Calculated properties

Crystal & Space group & Functional & Remark & Poisson's ratio (Hill) & vL (polycrystal) [km/s] & vt (polycrystal) [km/s] & Debye characteristic temperature from elastic data [K] & experiment \\
\hline
half-Heusler NbIrSn & - & DFT-LDA & - & 0.328 & 5.079 & 2.570 & 321.1 & - \\
FrKTiCl6 & F-43m & HSE & - & 0.407 & 2.031 & 0.804 & 86.52 & - \\
A15 V3Ni & - & r²SCAN & - & 0.293 & 7.085 & 3.831 & 548.5 & - \\
Mo3Rh & Pm-3n & r²SCAN & - & 0.334 & 6.276 & 3.132 & 421.8 & - \\
CoNi7 & Cmmm & GGA-PBEsol & doubtful: it relaxed to a cell whose proportions differ from the given one's by over 8% & 0.289 & 6.385 & 3.479 & 529.4 & - \\
barium aluminum niobate & Fm-3m & GGA-PBEsol & - & 0.250 & 6.913 & 3.990 & 568.4 & - \\
half-Heusler yttrium platinum antimonide & - & r²SCAN & - & 0.289 & 4.345 & 2.365 & 273.0 & longitudinal speed of sound = 4.409 km/s (polycrystal, 92.4% dense, ultrasonic pulse echo), transverse speed of sound = 2.512 km/s (polycrystal, 92.4% dense, ultrasonic pulse echo), Debye temperature = 283 K (polycrystal, 92.4% dense, from elastic constants, from ultrasonic pulse-echo speeds of sound) \\
CaPdCu4 & F-43m & HISS & - & 0.316 & 4.430 & 2.299 & 310.6 & - \\
MnCoRhSn & Pmmm & GGA-PBEsol & - & 0.328 & 5.311 & 2.688 & 371.6 & - \\
SiN2 & Pa-3 & GGA-PBEsol & - & 0.116 & 13.77 & 9.074 & 1524 & - \\
CrNiIrPt & Pmmm & GGA-PBEsol & - & 0.280 & 5.352 & 2.960 & 418.5 & - \\
RhAsTe & P213 & GGA-PBEsol & - & 0.255 & 5.310 & 3.047 & 375.0 & - \\